Interstitial H in CuInSnSe4 (I-4) was studied in the study of a defect (r2SCAN, against HSE06's band edges), where its defect formation energy for a midgap Fermi level, minimized over the allowed atomic chemical potentials equals 1.26 eV.
palmierite-type Pb3V2O8 (ISPIN = 1) was studied in r2SCAN+U, where its density ρ equals 7.48 g/cm3.
a (21-31)-oriented Y2NiIr3 surface (R-3m) (ISPIN = 1) was studied in r2SCAN meta-GGA, where its E_surf equals 2.01 J/m².
a (31-1)-oriented In3AsSe3 surface (Cm) was studied in r2SCAN+rVV10, where its E_surf equals 0.55 J/m².
Na2NiCrF7 (Imma) was studied in HSE06 hybrid DFT, where its calculated E_g (direct) equals 5.46 eV, its density ρ equals 3.50 g/cm3 and its energy relative to competing phases equals -2 meV atom⁻¹.
Ca2MnAlO5 (Ima2) was studied in r2SCAN meta-GGA (remark: the magnetic order is undecided), where its maximum local magnetic moment equals 3.28 μ_B, its saturation magnetisation μ_0M_s equals 0.43 T, its magnitude of the spin polarization at the Fermi level equals 100 % and its magnetic energy difference ΔE = E_other − E_FM (lowest-energy other order) equals 2 meV per magnetic atom.
Within HSE06 hybrid DFT, AgTa3O8 (Ibam) is found to have a calculated E_g (direct) of 3.71 eV.
Heusler Ni2ZrGa was studied in RPA on RPBE's orbitals, for r2SCAN's lowest face, where its RPA surface energy equals 1.87 J/m².
Within r2SCAN meta-GGA, Tb4PTe3 (Cmmm) is found to have an atomic volume of 27.9 Å³/atom.
Within r2SCAN meta-GGA, a (011)-oriented CsLaZnTe3 surface (Cmcm) is found to have an E_surf of 0.29 J/m².
Interstitial Li in Sc3IrO6 (R-3) was studied in r2SCAN, against HSE06's band edges, where its donor level below the CBM equals 1.34 eV, its acceptor level position above E_v equals 2.63 eV and its deepest defect transition level, from the nearer of the VBM and CBM equals 1.34 eV.
Ba2CaTeO6 (Fm-3m) was studied in HSE06 hybrid DFT (remark: without LO-TO splitting), where its maximum zone-center phonon frequency (no LO-TO splitting) equals 764 cm-1. In experiments on it, the highest zone-centre phonon is 748 cm⁻¹ (powder, Raman).
a (11-21)-oriented La3BeScS7 surface (P63) was studied in r2SCAN meta-GGA, where its E_surf equals 0.64 J/m².
BaCoTeO6 (P312) (element: O, face: (0 0 1)) was studied in r2SCAN+U, where its surface V_O formation energy equals 0.92 eV.
Within r2SCAN meta-GGA, BaPtAl6 (P4/mmm) is found to have a G of 50 GPa and a modulus of elasticity of 124 GPa.
Within r2SCAN meta-GGA, the (10-3) surface of Ni4Ge3Si (P21/m) (no spin) is found to have an electron work function of 4.68 eV.
(NO2)8TaSb7F48 (Immm) was studied in HSE06 hybrid DFT, where its calculated band gap in the presence of spin-orbit coupling equals 5.75 eV.
Within the study of doping limits (r2SCAN, against HSE06's band edges), BiInSe (Pnma) is found to have an n-type pinning energy below the CBM of -0.54 eV.
a (11-22)-oriented BiAlTeO6 surface (P312) was studied in band alignment in G0W0 (on r2SCAN's bands), where its G0W0 ionization potential equals 7.80 eV and its depth of the G0W0 quasiparticle conduction band edge below the vacuum level equals 3.21 eV.
Within r2SCAN+U+rVV10, NiGeO3 (R-3) is found to have a bulk modulus of 221 GPa.
Within r2SCAN+U, at the ground state's structure, Gd3BiO4Br4 (Amm2) is found to have a Ce(III) 5d level depth below E_C (est.) of 0.43 eV.
Within r2SCAN+rVV10, BiSnSe2F (P4/nmm) is found to have an atomic volume of 24.0 Å³/atom.
Within HSE06 hybrid DFT, NaNbS2 (P63/mmc) is found to have a calculated E_g (direct) of 1.77 eV and a calculated band gap in the presence of spin-orbit coupling of 1.12 eV.
Within r2SCAN meta-GGA, MgPd7Si2 (I4/mmm) is found to have a density ρ of 8.99 g/cm3, an energy relative to competing phases of 14 meV atom⁻¹, a cohesion energy of 4.61 eV atom⁻¹ and a DOS at E_F of 0.24 per eV per atom.
Within GGA-PBEsol, SrPd5 (P6/mmm) is found to have an atomic volume of 18.1 Å³/atom. As measured, it has a volume of 18.66 Å³/atom (diffraction).
Within r2SCAN+D4, BiB15Se16 (Cm) is found to have a density ρ of 4.87 g/cm3 and an energy relative to competing phases of 161 meV atom⁻¹.
MgPd3P16F48 (F-43m) was studied in HSE06 hybrid DFT, where its calculated E_g equals 0.00 eV.
Li3GdP2 (P-3m1) was studied in r2SCAN meta-GGA, where its enthalpy of formation equals -1.14 eV atom⁻¹.
MnPt5 (Cmmm) was studied in r2SCAN meta-GGA, where its average vacancy-set energy equals 1.14 eV.
Within r2SCAN0, Pd8Pt7SnF48 (R-3) (remark: the magnetic order is undecided) is found to have a maximum local magnetic moment of 1.52 μ_B, a saturation magnetisation μ_0M_s of 0.22 T and a magnetic energy difference ΔE = E_other − E_FM (lowest-energy other order) of 2 meV per magnetic atom.
Within r2SCAN+rVV10, NaUCl6 (P-31c) (remark: the magnetic order is undecided) is found to have a net spin moment of 0.12 μ_B/atom.
Within r2SCAN meta-GGA, C40 TaGe2 is found to have an elongation of the equilibrium crystal shape of 1.12, a degree of flatness of the equilibrium particle shape of 1, a proportion of the equilibrium particle surface occupied by the dominant facet type of 49 %, an average surface energy of the equilibrium crystal shape of 1.49 J/m², an E_form (5 nm NP) of -0.011 eV atom⁻¹ and an equilibrium crystal shape (ECS) sphericity Ψ of 0.96.